{"compound": "ScHfCu", "space_group": "P4/nmm", "method": "r2SCAN meta-GGA", "magnitude of the Sc spin magnetic moment with spin-orbit coupling [Bohr magnetons]": 0.39, "total spin mag. moment incl. SO coupling [μB per formula unit]": 0.86}
{"compound": "YAg7Ga5", "space_group": "Imm2", "method": "r2SCAN meta-GGA", "interband part of Im ε(ω) at a photon energy of 3 eV": 11, "interband part of Im ε(ω) at a photon energy of 5 eV": 4.6}
{"compound": "Tl3Se2F", "space_group": "C2/c", "method": "r2SCAN+rVV10", "average net Bader charge per Tl atom [e]": 0.72, "average net Bader charge per Se atom [e]": -0.68, "average net Bader charge per F atom [e]": -0.80}
{"compound": "Ge3As2P", "space_group": "C2/m", "method": "r2SCAN+rVV10 shifted to the HSE06 gap", "calculated absorption onset relative to the band gap [eV]": 0.31, "direct absorption edge (α = 10 μm⁻¹) [eV]": 2.16, "direct optical absorption coefficient α at λ = 589 nm [per μm]": 8.5, "theoretical maximum power conversion efficiency of a 0.5 μm thick solar cell from direct absorption [%]": 26.9}
{"compound": "K2Na2Sm4Nb2O13", "space_group": "C2/c, no. 15", "method": "r2SCAN meta-GGA", "elastic stiffness C11 [GPa]": 136, "elastic stiffness C12 [GPa]": 53.7, "elastic stiffness C13 [GPa]": 64.0, "elastic stiffness C22 [GPa]": 207, "elastic stiffness C23 [GPa]": 50.9, "elastic stiffness C33 [GPa]": 170}
{"compound": "BaPdAuGaSn", "space_group": "P4/nmm", "method": "HSE06 hybrid DFT", "calculated electronic band gap [eV]": 0.00}
{"compound": "Hf3Ti2In3", "space_group": "P63/mcm, no. 193", "method": "r2SCAN meta-GGA", "calculated electronic band gap [eV]": 0.00}
{"compound": "Hg5O4Br2", "space_group": "Ibam", "experimental value": "volume = 19.32 Å³/atom (diffraction)", "method": "r2SCAN meta-GGA", "volume per atom [Å³ per atom]": 20.0}
{"compound": "rubidium hydrogen sulfide (RbSH)", "space_group": "P21/m, no. 11", "method": "HSE06 hybrid DFT", "calculated smallest valence-to-conduction band separation at the same k-point [eV]": 4.32, "calculated Eg (with SOC) [eV]": 4.30}
{"compound": "YPt2In7", "space_group": "I4/mmm", "method": "r2SCAN meta-GGA", "volume per atom [Å³ per atom]": 23.2}
{"compound": "BaP10", "space_group": "Cmc21, no. 36", "method": "GW (G0W0 from r2SCAN)", "calculated smallest valence-to-conduction band separation at the same k-point [eV]": 2.11, "quasiparticle residue at the top of the valence band": 0.75, "renormalisation factor Z at the conduction-band minimum": 0.77, "calculated Eg (with SOC) [eV]": 2.05, "calculated minimum direct band gap with spin-orbit coupling [eV]": 2.11}
{"compound": "NaTlIn2I8", "space_group": "I-4m2, no. 119", "method": "r2SCAN+rVV10", "Tl 6s orbital occupancy per atom": 2.0, "centroid of the occupied Tl 6s PDOS (E_VBM = 0) [eV]": -3.65, "Tl 6p orbital occupancy per atom": 1.0, "In 5s orbital occupancy per atom": 1.0, "centroid of the occupied In 5s PDOS (E_VBM = 0) [eV]": -5.73, "In 5p orbital occupancy per atom": 1.6}
{"compound": "NpCoGe2", "space_group": "Cmcm", "method": "r2SCAN meta-GGA", "density of states at the Fermi energy [per eV per atom]": 0.57}
{"compound": "LaScTaIr2", "space_group": "I-4m2, no. 119", "method": "r2SCAN meta-GGA", "average net Bader charge per La atom [e]": 1.50, "average net Bader charge per Sc atom [e]": 1.49, "average net Bader charge per Ta atom [e]": 1.01, "average net Bader charge per Ir atom [e]": -2.00}
{"compound": "KRhPbH6", "space_group": "F-43m, no. 216", "method": "r2SCAN meta-GGA", "electron effective mass for density of states calculations [m_e]": 1.1, "electron effective density of states (Nc) at 300 K [cm^-3]": 2.9e+19, "energy separation between the two lowest conduction bands [eV]": 2.72, "hole effective mass [m_e]": 1.5, "valence-band density-of-states effective mass [m_e]": 5.0, "valence-band effective DOS at 300 K [cm^-3]": 2.8e+20}
{"compound": "NaUSn2S6", "space_group": "R3, no. 146", "method": "r2SCAN+rVV10", "minimum tin–sulfur bond distance d_min [Å]": 2.53, "minimum uranium–sulfur bond distance d_min [Å]": 2.63, "minimum sodium–sulfur bond distance d_min [Å]": 2.78}
{"compound": "C12H12Eu2O16", "space_group": "P-1", "system": "151Eu Mössbauer spectrum", "method": "r2SCAN+rVV10", "δ(Eu) relative to EuF3 [mm/s]": 1.2}
{"compound": "KRaSiO3(OH)", "space_group": "P21, no. 4", "method": "r2SCAN meta-GGA", "energy offset between the first and second valence bands [eV]": 0.00}
{"compound": "TaSe2", "space_group": "C2/m", "experimental value": "TaSe2 (2H, P63/mmc): band gap = 0 eV (a metal, no gap)", "method": "HSE06 hybrid DFT", "calculated smallest valence-to-conduction band separation at the same k-point [eV]": 0.83, "calculated Eg (with SOC) [eV]": 0.59, "calculated minimum direct band gap with spin-orbit coupling [eV]": 0.84}
{"compound": "Ta2NiAl", "space_group": "P4mm, no. 99", "method": "r2SCAN meta-GGA", "Re(ε) at 633 nm": 2.1, "optical dielectric constant (imaginary part, 633 nm)": 22}
{"compound": "Sr2CaAg3", "space_group": "P-3m1", "method": "r2SCAN meta-GGA", "interband part of Im ε(ω) at a photon energy of 3 eV": 5.4, "interband part of Im ε(ω) at a photon energy of 5 eV": 3.2}
{"compound": "Rb3NbPo2Se2", "space_group": "Fmm2, no. 42", "method": "r2SCAN+rVV10 shifted to the HSE06 gap", "index of refraction for a-polarized light (589 nm)": 2.61, "nb(589 nm)": 3.04, "c-axis refractive index at 589 nm": 2.74}
{"compound": "NiCo2RhO6", "space_group": "R3", "method": "r2SCAN+U", "average net Bader charge per Ni atom [e]": 1.39, "average net Bader charge per Co atom [e]": 1.50, "average net Bader charge per Rh atom [e]": 1.68, "average net Bader charge per O atom [e]": -1.01}
{"compound": "NbCoRhGa", "space_group": "F-43m, no. 216", "method": "r2SCAN meta-GGA", "interband part of Im ε(ω) at a photon energy of 3 eV": 26, "interband part of Im ε(ω) at a photon energy of 5 eV": 11}